We ran PBEsol on β-silicon nitride (started as P63) and found that its ΔE (vs. P63/m phase) is 0.00 meV per atom. We ran MACE-MPA-0 (machine-learned potential) on Ni2AuSn (P42/mmc) and found that its formation energy is -0.06 eV/atom. We ran PET-OMat-S+D3(BJ) (machine-learned potential) on Mo₄Se₇Te (Cm, #8) and found that its mean atomic volume is 20.4 Å³ per atom. When fcc platinum is calculated with PW91, the mean atomic volume is 15.7 Å³ per atom. When it is measured, the volume is 15.08 Å³/atom (diffraction).